Within DFT-PBEsol, W3Rh2Pt (P4/mmm) is found to have a ρ_0λ along c of 17.80 10⁻¹⁶ Ω m², a Poisson's ratio (Hill) of 0.269, a longitudinal wave speed c_L in a polycrystal of 5.582 km/s, a transverse wave speed c_T in a polycrystalline solid of 3.137 km/s and a Debye temperature from elastic constants of 424.7 K.
Within DFT-r2SCAN, CdAc2O4 (I4/mmm) is found to have an average volume per atom of 16.8 Å^3/atom.
Within DFT-PBEsol, RbKTe (P4/nmm) is found to have a B_0 of 13 GPa.
Within DFT-PBEsol, Fr5HBr4 (I4/m) is found to have a heat of formation of -1.46 eV atom⁻¹.
Within DFT-r2SCAN, InAl2NSb2 (Cm) is found to have an average volume per atom of 23.3 Å^3/atom.
Within optB88-vdW, Rb2K2Sr3CaBi4 (Fmm2) (remark: doubtful) is found to have a hole effective mass (harmonic mean over directions) of 1.146 mₑ.
Within DFT-r2SCAN, Cu2AuSn2 (P3m1) (at 3 GPa) is found to have an average volume per atom of 18.0 Å^3/atom.
Experiment gives unstrained CaMgC2O6 (R-3) a highest zone-centre phonon of 1441 cm⁻¹ (295 K, Raman). dolomite CaMgC2O6 (uniaxial strain ∥ [0001]: +0.5%) was studied in DFT-PBEsol (remark: without LO-TO splitting), where its top zone-centre optical mode equals 1441 cm-1.
CdHg2Se2Te (Imm2) was studied in DFT-PBEsol, where its heat of formation equals -0.28 eV atom⁻¹.
Within DFT-HSE06, Pd5Mn (Cmmm) is found to have a magnetization M of 1.01 μB/atom.
ScAgS2 (P3m1) was studied in SevenNet-0 (machine-learned potential), where its softest optical mode frequency at q = 0 (negative if unstable) equals 42.19 cm-1.
NbRhGe (F-43m) was studied in DFT-PBEsol (remark: doubtful), where its average electronic part of the relative permittivity equals 22.81, its lattice thermal conductivity at 300 K, averaged over x, y and z equals 34.12 W/mK, its directionally averaged lattice thermal conductivity at 300 K without isotope scattering equals 36.63 W/mK and its long-wavelength index of refraction (isotropic average) equals 4.776.
Au2AgAl (Immm) was studied in DFT-PBEsol, where its softest optical mode frequency at q = 0 (negative if unstable) equals 74.24 cm-1.
Pt3CuAl2 (P3m1) (+3.6% (0001) biaxial strain) was studied in DFT-PBEsol (remark: without LO-TO splitting), where its top zone-centre optical mode equals 387 cm-1.
Within DFT-HSE06, Hf2ZrIn3 (Cmmm) is found to have a computed electronic band gap of 0.00 eV.
Within DFT-HSE06, Y6ZnAg (I4/mmm) is found to have a computed electronic band gap of 0.00 eV.
Within PET-MAD-S 1.6+D3(BJ) (machine-learned potential), TeO2 (Pmc21) is found to have a softest optical mode frequency at q = 0 (negative if unstable) of -52.55 cm-1.
Zr2AuCu (Pmm2) was studied in PET-OMat-S (machine-learned potential), where its softest optical mode frequency at q = 0 (negative if unstable) equals 76.41 cm-1.
Within DFT-PBEsol, Cd2In2O5 (R3m) is found to have a softest optical mode frequency at q = 0 (negative if unstable) of 37.74 cm-1.
YGa (Cmcm) was studied in DFT-PBEsol (remark: without LO-TO splitting), where its top zone-centre optical mode equals 205 cm-1.
Ba2ZnO2ClBr (I4mm) was studied in vdW-DF-C09, where its computed min. direct gap equals 2.950 eV.
Within DFT-PBEsol, ordered Mg0.25Hg0.75Se (P-43m) is found to have an average volume per atom of 28.3 Å^3/atom.
In3AlAs2Sb2 (P3m1) (uniaxial strain ∥ [0001]: +2%) was studied in DFT-r2SCAN, where its mean lateral strain ε_lat equals -0.424 %.
ZrNbCN (P4/mmm) was studied in DFT-PBEsol, where its Debye temperature from elastic constants equals 723.7 K.
Pd (+0.75% (111) biaxial strain) was studied in DFT-r2SCAN, where its basal-plane ρλ equals 4.691 10⁻¹⁶ Ω m², its ρ_0λ along c equals 4.097 10⁻¹⁶ Ω m², its strain energy E_s equals 1.272 meV per atom and its ⟨σ_∥⟩ (tension positive) equals 1.818 GPa.
Within MACE-MPA-0 (machine-learned potential), Hf2Zn3Ga (Pmm2) (remark: without LO-TO splitting) is found to have a top zone-centre optical mode of 245 cm-1.
Within DFT-PBEsol, ZnNbF6 (P312) (pressurized to 10 GPa) is found to have an average volume per atom of 11.2 Å^3/atom.
SrAgSn3 (I4mm) was studied in optB88-vdW (remark: doubtful: it includes the strain energy of another functional's geometry), where its heat of formation equals -0.34 eV atom⁻¹.
Hf2WAg (P4/mmm) was studied in DFT-PBEsol, where its heat of formation equals -0.03 eV atom⁻¹.
Within DFT-r2SCAN, Sc2HfN3 (P-3m1) is found to have a heat of formation of -2.16 eV atom⁻¹.
Within DFT-PBEsol, LaScAu2O6 (P2/m) is found to have a heat of formation of -1.74 eV atom⁻¹.
K2LiIrBr6 (P-3m1) was studied in DFT-r2SCAN, where its softest optical mode frequency at q = 0 (negative if unstable) equals -26.17 cm-1, its average electronic part of the relative permittivity equals 3.236, its long-wavelength index of refraction (isotropic average) equals 1.799 and its double refraction (n_e − n_o) equals -0.021.